DFT results

[PET-OMat-S (machine-learned potential)] ordered Hg₀.₄Zn₀.₆S₀.₄Te₀.₆ (R3m, rhombohedral), +0.5% isotropic strain within the (101̄0) plane: V/N = 28.6 Å³ per atom
[MACE-MPA-0 (machine-learned potential)] Cd2C (Fm-3m): V/N = 17.4 Å³ per atom
[PET-OMat-S (machine-learned potential)] CGe₃Sn₂V₂ (Pmm2, orthorhombic): V/N = 21.8 Å³ per atom
[vdW-DF3-opt2] HfSe2 (P21/c): V/N = 22.8 Å³ per atom
[HSE06] CuSnY (P6₃mc, hexagonal): V/N = 21.6 Å³ per atom
[r²SCAN+rVV10] 1T-TiSe2 (P-3m1): V/N = 22.0 Å³ per atom [experiment: volume = 21.80 Å³/atom (diffraction)]
[LDA] CsRb2LaI6 (R3): V/N = 49.7 Å³ per atom
[vdW-DF3-opt2] Ti6Mn3TlSn2 (Cmmm): V/N = 16.1 Å³ per atom
[r2SCAN] Ag₂Se (P2₁2₁2₁, orthorhombic): V/N = 20.1 Å³ per atom [experiment: volume = 19.80 Å³/atom (diffraction)]
[HSE06] OS₂Sr₃ (P3̄m1, trigonal): V/N = 23.8 Å³ per atom
[LDA] ordered Mg₀.₅Zn₀.₅O (Pmmn, orthorhombic), +0.75% isotropic strain within the (100) plane: V/N = 9.3 Å³ per atom
[PBEsol] ScZrGe2As2 (P4mm): V/N = 18.5 Å³ per atom
[r²SCAN+D4] In₂Te₄Zn (R3m, rhombohedral): V/N = 32.9 Å³ per atom
[r²SCAN-L] AgInSe2 (R-3m), +1.5% uniaxial strain along [1-100]: V/N = 23.1 Å³ per atom [experiment: unstrained AgInSe2 (I-42d): volume = 27.00 Å³/atom (diffraction)]
[TM] rhombohedral BiAlO3 (R3c), +1.6% biaxial strain in the (11-20) plane: V/N = 11.2 Å³ per atom
[HISS+SOC] K2CdSnCl6 (R-3): V/N = 29.6 Å³ per atom